Task: estimate the GGA-PBEsol result for stannite-type Cu$_{2}$ZnGeTe$_{4}$ (-1.5% uniaxial strain along [001]).
Answer: average lateral strain 0.572 %

Task: estimate the r2SCAN meta-GGA result for Zr2CoAuIn [Cmmm].
Answer: theoretical E$_{gap}$ 0.0 eV

Task: estimate the HSE06 hybrid DFT result for MgHgIn4S8 [F-43m] (+1.5% biaxial strain in the (110) plane).
Answer: theoretical E$_{gap}$ 1.7 eV

Task: estimate the GFN1-xTB (tight binding) result for BC8 Ge.
Answer: cell volume per atom 23 Å^3/atom
Measurements on Ge (Fd-3m) find a volume of 22.64 Å³/atom (298 K, diffraction).

Task: estimate the r2SCAN meta-GGA result for NbMo$_{2}$CN$_{2}$ [#187].
Answer: theoretical E$_{gap}$ 0.0 eV

Task: estimate the r2SCAN meta-GGA result for HfNiSi$_{2}$ [#31] (+1.5% biaxial strain in the (001) plane).
Answer: density of electronic states g(E) within roughly 0.2 eV on either side of the Fermi level 0.273 states/eV per atom

Task: estimate the GGA-PBE result for Tl$_{2}$Ga$_{2}$SeTe$_{3}$ [#42] (+2% biaxial strain in the (100) plane).
Answer: cell volume per atom 32 Å^3/atom

Q: What does r2SCAN meta-GGA give for PtFe [#221] (remark: not the ground state)?
A: The E$_{form}$ is -0.2 eV per atom.
In experiments on PtFe (P4/mmm), the formation enthalpy is -45.9 kJ/mol (give or take 0.02).